DFT results

compound	space group	functional	result	measured
ErBr3	R-3	vdW-DF3-opt2	formation energy -1.9 eV/atom	formation enthalpy -835.9 kJ/mol (powder, 298.15 K, solution calorimetry in HCl)
lithium orthoplumbate	No. 63	GGA-PBEsol	calculated least direct gap 1.51 eV	-
Mn4CsCl9	No. 88	r2SCAN+U+rVV10	largest atomic moment 4.44 μB; magnetisation 0.00 T; lead of parallel spins over the best other order -7 meV per magnetic atom	-
Al5PtCoLa	No. 44	r²SCAN	formation energy -0.7 eV/atom	-
Mn2NaSbO6	No. 12	r²SCAN	magnetic moment 0.0 μB/atom	-
AlW2Si3	No. 99	r²SCAN	volume 14 Å³/atom	-
CdBiO2Cl	No. 11	HSE06, of the electrons alone, at long wavelengths	refractive index 2.010; birefringence 0.121	-
potassium fluorosilicate	No. 164	r2SCAN0	calculated band gap 11.5 eV	K2SiF6 (Fm-3m): optical gap 9.6 eV (powder, 7.3 K, exciton peak in synchrotron VUV luminescence excitation spectrum)
Cu2MgGd	No. 225	GGA-PBE	largest atomic moment 7.01 μB; magnetisation 0.00 T; size of the spin polarisation at Fermi level 0.0 %; lead of parallel spins over the best other order -3 meV per magnetic atom	-
MnBa2Se3	No. 20	a learned potential, on a structure that the potential relaxed and DFT didn't	volume by a learned potential, on a structure that it relaxed and DFT didn't 30.77 Å³ per atom; formation energy by a learned potential, on a structure that it relaxed and DFT didn't -1.892 eV per atom; energy above rivals by a learned potential, on a structure that it relaxed and DFT didn't 52 meV per atom	MnBa2Se3 (Pnma): volume 30.18 Å³/atom (diffraction)
Ag2XeF6	No. 64	r²SCAN	density 5.15 g/cm³; energy above competing phases 18 meV/atom; cohesive energy 2.29 eV/atom	-
BeZn2As2	P-4m2	r²SCAN	density 5.45 g/cm³; energy above competing phases 89 meV/atom; cohesive energy 2.61 eV/atom; states at Fermi level 0.04 per eV per atom	-
SrTa4O11	Cmmm	r²SCAN	magnetic moment 0.0 μB/atom	-
VNb2Be6N9	No. 8	r²SCAN	volume 9 Å³/atom	-
strontium copper tellurate	No. 87	HSE	largest atomic moment 0.77 μB; magnetisation 0.00 T; lead of parallel spins over the best other order -5 meV per magnetic atom	ordered moment 0.69 μB (tetragonal double perovskite, powder, for Cu, 1.5 K, neutron diffraction)
Cs2Pb3F14	C2/m	r²SCAN	density 5.07 g/cm³; cohesive energy 3.50 eV/atom	-